Calculated properties

Al3InAs3P in P3m1, #156; rev-vdW-DF2; calculated band gap: 1.04 eV
Zn2MgO3 in I-4m2, #119, biaxially strained by -0.75% in the (110) plane; HSE12s; calculated direct band gap: 3.574 eV [experimental value: Zn2MgO3 (alloy, P63mc): band gap 3.99 eV (film, optical transmission)]
Ni2PtMo in I-4m2, #119; r2SCAN+rVV10; electronic density of states near the Fermi level (within about 0.2 eV): 0.742 states/eV per atom; ⟨vF⟩: 3.220 10⁵ m/s
In3Hg2CdSb3S3 in Cm, #8; HSE06 (remark: doubtful: the k-mesh, or the interpolation on it, may be too coarse); electron band mass: 0.08 m_0
CdCa5 in P4/mmm, #123; LDA; electronic density of states near the Fermi level (within about 0.4 eV): 1.005 states/eV per atom
NbZrCGe in P-3m1, #164; GGA-PBEsol; mean atomic volume: 15.1 A^3/atom
Cd3LiRbO4 in Cm, #8; MACE-MPA-0 (machine-learned potential); bulk elastic modulus: 59 GPa
Ag2HgSnS2Te2 in C2; r²SCAN; highest Γ-point phonon frequency of the simulation cell: 316.7 cm-1
Al3RhIr2 in Cmmm, #65, biaxially strained by +1% in the (001) plane; r²SCAN; longest Ir–neighbour distance in the first coordination sphere: 2.608 Å; perpendicular strain ε⊥ along the (001) normal: -0.810 %
B1 TaC, biaxially strained by +1.6% in the (110) plane; r²SCAN; electronic density of states near the Fermi level (within about 0.2 eV): 0.308 states/eV per atom; ⟨vF⟩: 9.712 10⁵ m/s; unscreened plasma energy averaged over polarisation directions: 8.284 eV; orientationally averaged ρλ figure of merit: 7.156 10⁻¹⁶ Ω m²; mean in-plane stress σ∥ (positive = tensile): 10.24 GPa [experimental value: unstrained TaC (Fm-3m): plasma energy 7.9 eV (fit to optical phase data)]
NaNCO in R-3, #148, pressurized to 4 GPa; GGA-PBEsol; calculated direct band gap: 4.960 eV
ZnCaGe in P4/nmm, #129; PET-MAD-S 1.6 (machine-learned potential) (remark: without LO-TO splitting); highest optical phonon frequency at Γ: 208 cm-1
Ga2CdGeO6 in P-3m1, #164, at the lattice parameters of CdGa2SnO6; r2SCAN+D3(BJ); mean NN distance: 1.936 Å; average nearest-neighbor distance at the 6-coordinate Ge site: 2.034 Å
InYNa2O4 in P2/m, #10; r2SCAN+D3(BJ); lowest optical-branch frequency at the BZ center (negative for an imaginary mode): 108.6 cm-1; mean clamped-ion dielectric constant: 3.491; polarization-averaged long-wavelength refractive index: 1.869
AlV2C in R-3m, #166, at the lattice parameters of Ti2AlC; r²SCAN; basal-plane resistivity due to electron-phonon scattering at room temperature: 71.37 uOhm cm; phonon-limited electrical resistivity ρc at room temperature: 56.55 uOhm cm; total EPC strength λ: 0.721; 300 K electron mean free path: 2.126 nm [experimental value: unstrained AlV2C (P63/mmc): resistivity 26 μΩ cm (295 K), resistivity 25 μΩ cm (300 K)]
NbTl3O4 in Imm2, #44, pressurized to 2 GPa; RS-DDH; calculated band gap: 3.41 eV
SnSrN2 in I-42d, #122; HSE06; calculated band gap: 2.27 eV
AlBa2AsO6 in Fm-3m, #225; SevenNet-0 (machine-learned potential); bulk elastic modulus: 157 GPa
Zr2Hg3Cs2S8 in P-1, #2; HSE12s; calculated direct band gap: 3.150 eV
RuCu2Ag in F-43m; GGA-PBEsol (remark: without LO-TO splitting); highest optical phonon frequency at Γ: 212 cm-1
Y3SeS2 in P-3m1, #164; optB88-vdW; calculated band gap: 0.00 eV
Al2C in P-3m1, #164; HSE06+D3(BJ); electronic density of states near the Fermi level (within about 0.2 eV): 0.115 states/eV per atom
NiVTi2 in P4/mmm, #123; GGA-PBEsol; E_form: -0.21 eV/atom
AgTa8 in I4/mmm, #139; HSE06; E_form: 0.07 eV/atom
Mo2W3C5 in Amm2; vdW-DF3-opt1 (remark: doubtful: it includes the strain energy of another functional's geometry); E_form: -0.24 eV/atom
Al4Mg in I4/m, #87; rMS-RPBEl; calculated band gap: 0.00 eV
ordered MgS0.5Te0.5 in I-42d, #122; PBEsol+D3; E_form: -1.13 eV/atom
ScK2RbCl6 in R-3, #148, uniaxially strained by +1.5% along [11-20], zero transverse strain; GGA-PBEsol; static dielectric constant: 6.2
InGaPSb in Cm; r²SCAN; highest Γ-point phonon frequency of the simulation cell: 340.2 cm-1
CuAlWNb in Pmm2, #25; PET-OMat-S (machine-learned potential); E_form: 0.07 eV/atom
SnHfSiGeO7 in P1, -3.6% uniaxial strain along [001]; AK13; mean clamped-ion dielectric constant: 3.724; polarization-averaged long-wavelength refractive index: 1.930
Pt4Pd3Au5 in Cm; EAM (force field); mean atomic volume: 15.7 A^3/atom